DFT results

Formula, Symmetry, System, Method, Remark, Result, experiment
CaVS3, P4mm, spins alternating (100) planes, GGA-PBE, -, largest atomic spin magnetic moment 0.001 μB, -
Hf2GeSiO8, I-4, +2% biaxial strain in the (100) plane, HSE06@PBE, -, theoretical direct band gap 6.308 eV, -
ZnSnN2, Ima2, -, PET-MAD-S 1.6 (machine-learned potential), -, volume per atom 16.9 Å³/atom, -
InBNAs, P-6m2, -, r²SCAN+D3(BJ), doubtful, hole effective mass (harmonic mean over directions) 0.269 m₀, -
LiInAuSn, F-43m, -, r²SCAN+rVV10, -, electronic density of states near the Fermi level (within about 0.2 eV) 0.427 states/eV per atom, -
CdSiN2, R3m, -, GGA-PBEsol, -, volume per atom 12.1 Å³/atom, -
In3P2As, Cm, -, GFN1-xTB (tight binding), -, minimum optical phonon frequency ω_min at the Γ point (imaginary modes negative) 31.29 cm⁻¹, -
ordered In0.5Ga0.5Te, -, 2D form, r²SCAN+D3(BJ), doubtful, CBM depth below vacuum 3.90 eV, -
BaPbTi2O6, Amm2, -, GGA-PBEsol, -, theoretical direct band gap 2.394 eV, -
ZrSiO4, F-43m, -, GW (G0W0 from LDA), -, theoretical band gap E_g 7.28 eV, ZrSiO4 (I41/amd): band gap 7.1 eV (estimate from synchrotron-excited luminescence spectra)
Ge5Si9, R3m, "+1.5% uniaxial strain along [0001], other dimensions held", DFT-LDA, -, average electron effective mass 0.26 m₀, -
ordered Mg0.375Zn0.625O, P3m1, +3% uniaxial strain along [1-100], GGA-PBEsol, -, a 3.321 Å; c-axis lattice parameter 20.45 Å; crystallographic density D_x 4.585 g cm⁻³; avg. NN distance r_NN 1.979 Å; shortest Zn–neighbor distance in the first coordination shell 1.981 Å; maximum first-shell Zn–neighbour separation r_max 1.998 Å, -
GeSi13, R3m, -3% uniaxial strain along [1-100], PBE+D2, -, theoretical band gap E_g 0.15 eV, -
MgPbSe2, P3m1, -, DFT-LDA, -, average electron effective mass 0.38 m₀, -
SrAg2O2, I41/amd, -, GGA-PBEsol, -, static dielectric constant 29.9, -
perovskite RbMnF3, Pm-3m, +2.4% biaxial strain in the (001) plane, r²SCAN, -, crystallographic density D_x 4.211 g cm⁻³; avg. NN distance r_NN 2.297 Å; shortest Rb–neighbor distance in the first coordination shell 3.000 Å; maximum first-shell Rb–neighbour separation r_max 3.060 Å; ε_⊥ (normal to the (001) plane) -1.598 %, unstrained RbMnF3 (Pm-3m): density 4.356 g/cm³ (single crystal)